ZnSO4·7H2O in P212121
functional: revPBE
theoretical minimum direct energy gap: 4.58 eV

α-germanium(II) telluride
functional: HSEsol
theoretical minimum direct energy gap: 0.89 eV

Ba2EuSbO6 in Fm-3m
functional: r2SCANh
theoretical minimum direct energy gap: 2.62 eV

α-bismuth sesquioxide in P21/c, at the r²SCAN equilibrium geometry
functional: G0W0 from HSE06
theoretical minimum direct energy gap: 4.05 eV
experiment: Bi2O3 (β, tetragonal, P-421c): band gap = 2.58 eV

cubic perovskite thallium manganese trichloride
functional: BEEF-vdW
theoretical minimum direct energy gap: 2.95 eV

Swarts reagent (SbF3) in Ama2
functional: r2SCAN+D4
theoretical minimum direct energy gap: 5.55 eV

K4Ge(P2S6)2 in C2/c
functional: HSE06 hybrid DFT
theoretical minimum direct energy gap: 3.42 eV

bixbyite-type dithulium trisulfide, at the r²SCAN equilibrium geometry
functional: r2SCANh
remark: 4f levels left out
theoretical minimum direct energy gap: 3.22 eV

CoSb3 in Im-3
functional: RPBE
theoretical minimum direct energy gap: 0.11 eV
experiment: band gap = 0.03 eV (skutterudite, ultraviolet photoemission spectroscopy)

α-magnesium dihydride, at the r²SCAN equilibrium geometry
functional: evGW0
theoretical minimum direct energy gap: 7.61 eV

zinc-blende aluminium arsenide in F-43m
functional: MS2
theoretical minimum direct energy gap: 2.82 eV
experiment: smallest direct gap = 3.0 eV (300 K)

rutile magnesium difluoride in P42/mnm
functional: r2SCAN0
theoretical minimum direct energy gap: 10.97 eV
experiment: optical gap = 11.8 eV (single crystal)

Ag2GeS3 in Cmc21
functional: vdW-DF-cx
theoretical minimum direct energy gap: 0.61 eV
experiment: smallest direct gap = 2.13 eV (powder, UV-vis diffuse reflectance)

sinoite (disilicon dinitride oxide)
functional: revPBE+D3
theoretical minimum direct energy gap: 5.34 eV

chalcostibite copper antimony disulphide, structure relaxed with r2SCAN+rVV10
functional: CAM-B3LYP
theoretical minimum direct energy gap: 4.23 eV
experiment: smallest direct gap = 1.45 eV (powder, diffuse reflectance)

Pb2Nb2O3(SeO3)4 in C2/c
functional: HSE06, corrected for spin-orbit coupling
theoretical minimum direct energy gap: 4.03 eV

FePS3 in C2/m, on the r2SCAN+rVV10 structure
functional: CAM-B3LYP
theoretical minimum direct energy gap: 5.65 eV

CoBaF4 in Cmc21
functional: B3LYP
theoretical minimum direct energy gap: 4.89 eV

KInTe2O6 in Pnma
functional: r2SCAN0
theoretical minimum direct energy gap: 5.15 eV

ScCl3 in R-3
functional: HSE06 hybrid DFT
theoretical minimum direct energy gap: 5.53 eV

Nb2Rb3AsSe11 in Cc, structure relaxed with r2SCAN+rVV10
functional: LAK
theoretical minimum direct energy gap: 1.68 eV

Sn3CdCs2Se8 in P212121, structure relaxed with r2SCAN+rVV10
functional: HSE06 with spin-orbit coupling
theoretical minimum direct energy gap: 1.93 eV
experiment: band gap = 2.16 eV (orthorhombic)

CdTmCsTe3 in Cmcm, structure relaxed with r2SCAN+rVV10
functional: HSE06 hybrid DFT
remark: 4f levels left out
theoretical minimum direct energy gap: 2.27 eV
experiment: band gap = 2.01 eV (orthorhombic)

NaB15 in Imma
functional: HSE06 hybrid DFT
theoretical minimum direct energy gap: 0.48 eV